At the PET-OMat-S+D3(BJ) (machine-learned potential) level, C₈H₆N₂S₆ in P2₁/c (at 1.5 GPa) shows an average volume per atom of 11.9 Å3/atom. In the lab, C8H6N2S6 (P21/c) at ambient pressure shows a volume of 13.60 Å³/atom (150 K, diffraction).